DFT results

CoO (P42/mmc)
functional: DFT (PBEsol)
density: 6.774 g/cm³
average nearest-neighbour interatomic distance: 1.854 Å
unit cell dimension a: 2.673 Å
c lattice constant: 5.143 Å
average distance from the Co site to its 4 nearest neighbors: 1.854 Å
lab value: CoO (halite, Fm-3m): density 6.45 g/cm³ (calculated from molar volume)

MgCd2Se3 (Immm)
functional: DFT (PBEsol)
density: 6.183 g/cm³
average nearest-neighbour interatomic distance: 2.771 Å
unit cell dimension a: 3.948 Å
b-axis length: 5.581 Å
c lattice constant: 11.85 Å
average distance from the Se site to its 6 nearest neighbors: 2.792 Å

In (Im-3m)
functional: DFT (PBEsol)
density: 7.493 g/cm³
average nearest-neighbour interatomic distance: 3.209 Å
unit cell dimension a: 3.706 Å
average distance from the In site to its 8 nearest neighbors: 3.209 Å
lab value: In (face-centred tetragonal, I4/mmm): density 7.31 g/cm³ (293 K)

TiCu (P63/mmc, hexagonal)
functional: DFT (PBEsol)
density: 6.719 g/cm³
average nearest-neighbour interatomic distance: 2.658 Å
unit cell dimension a: 2.658 Å
c lattice constant: 8.998 Å
average distance from the Ti site to its 12 nearest neighbors: 2.691 Å
lab value: TiCu (amorphous): density 6.25 g/cm³

ordered Ba0.5Ca0.5ZrO3 (P4/mmm, tetragonal)
functional: DFT (PBEsol)
density: 5.343 g/cm³
average nearest-neighbour interatomic distance: 2.226 Å
unit cell dimension a: 4.138 Å
c lattice constant: 8.272 Å
average distance from the Zr site to its 6 nearest neighbors: 2.069 Å

BaSe2 (I4/mmm)
functional: DFT (PBE)
density: 4.457 g/cm³
average nearest-neighbour interatomic distance: 2.746 Å
unit cell dimension a: 4.459 Å
c lattice constant: 11.07 Å
average first-shell bond length around the Se site: 2.430 Å
lab value: BaSe2 (ThC2 type, C2/c): density 4.94 g/cm³ (X-ray diffraction)

KAlO2 (Fd-3m)
functional: DFT (PBEsol)
density: 2.534 g/cm³
average nearest-neighbour interatomic distance: 2.131 Å
unit cell dimension a: 8.011 Å
average distance from the K site to its 20 nearest neighbors: 3.380 Å
lab value: a = 7.69 Å (cubic, high-cristobalite related)

HfSi (Cmmm, orthorhombic)
functional: DFT (PBE)
density: 9.708 g/cm³
average nearest-neighbour interatomic distance: 2.721 Å
unit cell dimension a: 3.894 Å
b-axis length: 4.772 Å
c lattice constant: 3.802 Å
average distance from the Hf site to its 12 nearest neighbors: 2.951 Å
lab value: HfSi (FeB type, Pnma): density 10.27 g/cm³

cubic perovskite PbSnO3 (Pm-3m, cubic)
functional: DFT (PBE)
density: 8.838 g/cm³
average nearest-neighbour interatomic distance: 2.234 Å
unit cell dimension a: 4.126 Å
average distance from the Sn site to its 6 nearest neighbors: 2.063 Å
lab value: PbSnO3 (phase not stated): density 8.1 g/cm³

ordered IrGe0.5Si0.5 (P21/m, monoclinic)
functional: DFT (PBEsol)
density: 13.63 g/cm³
average nearest-neighbour interatomic distance: 2.432 Å
unit cell dimension a: 5.532 Å
b-axis length: 3.414 Å
c lattice constant: 6.260 Å
lattice parameter β (conventional cell): 90.09 degrees

MgSiNi3 (Pm-3m, cubic)
functional: DFT (PBE)
density: 5.006 g/cm³
average nearest-neighbour interatomic distance: 2.291 Å
unit cell dimension a: 4.232 Å
average distance from the Si site to its 6 nearest neighbors: 2.116 Å

ZrAg (Pm-3m, cubic)
functional: r2SCAN meta-GGA
density: 8.208 g/cm³
average nearest-neighbour interatomic distance: 2.969 Å
unit cell dimension a: 3.428 Å
minimum distance from Ag to any other atom: 2.969 Å

Pb2SnO4 (I4/mmm, tetragonal)
functional: DFT (PBE)
density: 9.014 g/cm³
average nearest-neighbour interatomic distance: 2.173 Å
unit cell dimension a: 4.135 Å
c lattice constant: 12.87 Å
average distance from the Pb site to its 9 nearest neighbors: 2.826 Å

HfZr2NbO8 (P-4m2, tetragonal)
functional: DFT (PBEsol)
density: 7.446 g/cm³
average nearest-neighbour interatomic distance: 2.062 Å
unit cell dimension a: 3.564 Å
c lattice constant: 10.21 Å
average distance from the Nb site to its 4 nearest neighbors: 2.041 Å

PbSnAsF (Amm2)
functional: rev-vdW-DF2
density: 7.122 g/cm³
average nearest-neighbour interatomic distance: 2.730 Å
unit cell dimension a: 3.787 Å
b-axis length: 3.803 Å
c lattice constant: 13.59 Å
average distance from the As site to its 5 nearest neighbors: 2.867 Å

WSe3 (Pm-3m, cubic)
functional: DFT (PBEsol)
density: 6.002 g/cm³
average nearest-neighbour interatomic distance: 2.441 Å
unit cell dimension a: 4.883 Å
average distance from the Se site to its 2 nearest neighbors: 2.441 Å

RuRhNi (P3m1, trigonal)
functional: DFT (PBE)
density: 11.12 g/cm³
average nearest-neighbour interatomic distance: 2.594 Å
unit cell dimension a: 2.664 Å
c lattice constant: 6.383 Å
average distance from the Rh site to its 12 nearest neighbors: 2.658 Å

C15 HfNi2 (Fd-3m)
functional: DFT (PBEsol)
density: 12.33 g/cm³
average nearest-neighbour interatomic distance: 2.554 Å
unit cell dimension a: 6.831 Å
average distance from the Ni site to its 6 nearest neighbors: 2.415 Å
lab value: a = 6.906 Å (diffraction)

InP, uniaxial [110] strain of -1.5%
functional: DFT (PBEsol)
density: 4.798 g/cm³
average nearest-neighbour interatomic distance: 2.536 Å
min. P–1NN distance: 2.536 Å
d_max from P to its first coordination shell: 2.544 Å
average transverse strain: 0.419 %
lab value: unstrained InP (zincblende, F-43m): density 4.8 g/cm³

Ga5Sb4Bi (I-4m2, tetragonal)
functional: DFT (PBE)
density: 5.656 g/cm³
average nearest-neighbour interatomic distance: 2.705 Å
unit cell dimension a: 4.430 Å
c lattice constant: 31.25 Å
average distance from the Ga site to its 4 nearest neighbors: 2.711 Å

Fe2Mn (I4/mmm, tetragonal)
functional: DFT (PBEsol)
remark: doubtful
density: 8.876 g/cm³
average nearest-neighbour interatomic distance: 2.429 Å
unit cell dimension a: 2.429 Å
c lattice constant: 10.57 Å
average distance from the Mn site to its 12 nearest neighbors: 2.433 Å

TaZrCN (R3m, rhombohedral)
functional: DFT (PBEsol)
density: 10.81 g/cm³
average nearest-neighbour interatomic distance: 2.223 Å
unit cell dimension a: 3.182 Å
c lattice constant: 15.68 Å
average distance from the Zr site to its 6 nearest neighbors: 2.294 Å

HfW2N3 (P-3m1, trigonal)
functional: r2SCAN meta-GGA
density: 15.29 g/cm³
average nearest-neighbour interatomic distance: 2.192 Å
unit cell dimension a: 3.225 Å
c lattice constant: 14.18 Å
average distance from the W site to its 6 nearest neighbors: 2.195 Å

NaPb (R-3m, rhombohedral)
functional: r2SCAN meta-GGA
density: 6.618 g/cm³
average nearest-neighbour interatomic distance: 3.356 Å
unit cell dimension a: 3.539 Å
c lattice constant: 15.97 Å
minimum distance from Pb to any other atom: 3.356 Å

TaHf3Si3Ge (Pm, monoclinic)
functional: DFT (PBEsol)
density: 10.99 g/cm³
average nearest-neighbour interatomic distance: 2.560 Å
unit cell dimension a: 5.161 Å
b-axis length: 3.773 Å
c lattice constant: 6.776 Å
lattice parameter β (conventional cell): 90.62 degrees

Lu4ZrO4Se4 (C2/m, monoclinic)
functional: DFT (PBE)
density: 7.973 g/cm³
average nearest-neighbour interatomic distance: 2.346 Å
unit cell dimension a: 15.37 Å
b-axis length: 3.671 Å
c lattice constant: 9.707 Å
lattice parameter β (conventional cell): 117.0 degrees

Ge2ZnH6 (I4/mmm, tetragonal)
functional: DFT (PBEsol)
density: 4.365 g/cm³
average nearest-neighbour interatomic distance: 1.889 Å
unit cell dimension a: 3.232 Å
c lattice constant: 15.78 Å
average distance from the Ge site to its 8 nearest neighbors: 2.221 Å

OsIrGe (P4/nmm)
functional: DFT (PBEsol)
density: 16.62 g/cm³
average nearest-neighbour interatomic distance: 2.507 Å
unit cell dimension a: 3.864 Å
c lattice constant: 6.087 Å
average distance from the Os site to its 12 nearest neighbors: 2.682 Å

PtPd2 (Cmmm)
functional: DFT (PBE)
density: 14.71 g/cm³
average nearest-neighbour interatomic distance: 2.784 Å
unit cell dimension a: 3.952 Å
b-axis length: 11.81 Å
c lattice constant: 3.945 Å

HfTi3Si4 (Pmc21)
functional: r2SCAN meta-GGA
density: 5.874 g/cm³
average nearest-neighbour interatomic distance: 2.494 Å
unit cell dimension a: 3.667 Å
b-axis length: 10.12 Å
c lattice constant: 6.621 Å

MnOsCoNi5 (Pmm2, orthorhombic)
functional: DFT (PBEsol)
density: 11.22 g/cm³
average nearest-neighbour interatomic distance: 2.473 Å
unit cell dimension a: 3.521 Å
b-axis length: 3.569 Å
c lattice constant: 7.040 Å
average distance from the Os site to its 12 nearest neighbors: 2.496 Å

ScLuTa2O8 (P2, monoclinic)
functional: r2SCAN meta-GGA
density: 8.103 g/cm³
average nearest-neighbour interatomic distance: 1.966 Å
unit cell dimension a: 4.919 Å
b-axis length: 5.714 Å
c lattice constant: 5.180 Å
lattice parameter β (conventional cell): 92.49 degrees